Computed values

Within PBEsol, cubic CdSe (F-43m) is found to have a bulk modulus B0 of 53 GPa. In experiments on CdSe (wurtzite, P63mc), the bulk modulus is 53 GPa.
BiCuSeO (P4/nmm) was studied in MACE-MPA-0 (machine-learned potential), where its heat of formation equals -0.7 eV atom⁻¹.
Within PBE, the Ge1 O4 Ti1(010) surface (Cmmm) (9.8 Å film) is found to have an EA of 6.7 eV.
The (100) surface of TiCu (Pnma) (10.4 Å film) was studied in PBE, where its mean density of states in a window of roughly ±0.2 eV centred on EF equals 1.395 states/eV per atom.
Sb substituting for Sn in TaSn2Se6 (P-3m1) (1 in 8) was studied in PET-MAD-S 1.6 (machine-learned potential) (remark: doubtful: it includes the strain energy of another functional's geometry), where its substitution energy E_sub equals 0.7 eV.
the B2 W0.5Mo0.5(110) surface (Pm-3m) (17.8 Å film) was studied in PET-MAD-S 1.6 (machine-learned potential), where its E_surf equals 3.2 J/m².
Mo1 S9 W2 (Cmmm) was studied in PBE, where its V/N equals 28 Å^3/atom.
Al1 Ga1 In1 O6 Sc1 (Cm) was studied in LDA, where its heat of formation equals -2.7 eV atom⁻¹.
the C2 Mo1 Si1(11-20) surface (R3m) (4.7 Å film) was studied in PBE, where its average nearest-neighbor distance equals 1.879 Å, its extent of the slab's atomic coordinates along the surface normal equals 3.331 Å and its minimum interatomic distance equals 1.820 Å.
As1 Mn1 W1 (P4/nmm) was studied in PBE, where its a-axis length equals 3.774 Å, its length of lattice vector c equals 5.964 Å, its ρ_calc equals 12.27 g/cm3, its average nearest-neighbor distance equals 2.485 Å and its minimum interatomic distance equals 2.455 Å.
Within PBE, the (100) surface of MnFeGaBi (Pmn21) (8.2 Å film) is found to have a mean density of states in a window of roughly ±0.2 eV centred on EF of 0.651 states/eV per atom, a spin polarization ratio near the Fermi energy of -12.07 % and a maximum spin magnetic moment on a single atom of 3.290 μ_B.
Within LDA, a neutral Cu-on-Ag antisite defect (Cu_Ag) in Ag1 Cu1 O1 (Cmme) (24-atom cell, from the pure elements) (remark: doubtful: it includes the strain energy of another functional's geometry) is found to have a formation energy of 0.0 eV.
Within PBEsol, C-site Cl (Cl_C) (next to 3 Nb and 3 V) in C2 N2 Nb3 V1 (P3m1) (25% Cl) is found to have a mean density of states in a window of roughly ±0.4 eV centred on EF of 0.599 states/eV per atom, a spin polarization ratio near the Fermi energy of 10.71 %, a total spin magnetic moment of the cell of 1.692 μ_B and a maximum spin magnetic moment on a single atom of 0.904 μ_B.
ordered In0.75Al0.125Ga0.125P (Pm) was studied in GFN1-xTB (tight binding), where its G_VRH equals 27.61 GPa, its Hill-averaged Young's modulus equals 73.08 GPa, its highest zone-center phonon frequency of the computed cell equals 378.2 cm⁻¹, its energy relative to the composition-weighted average of In3AlP4 and In3GaP4 in their R3m forms equals -6.356 meV/atom, its Poisson's ratio (Voigt–Reuss–Hill average) equals 0.323 and its Vickers hardness (empirical model) equals 4.169 GPa.
The (111) surface of Ni (Fm-3m) (16.3 Å film) was studied in LDA, where its mean density of states in a window of roughly ±0.2 eV centred on EF equals 1.883 states/eV per atom, its spin polarization ratio near the Fermi energy equals -80.62 % and its maximum spin magnetic moment on a single atom equals 0.653 μ_B.
the O4 Si1 Zr1(110) surface (I41/amd) (4.7 Å film) was studied in PBE, where its valence band maximum below the vacuum level equals 7.7 eV.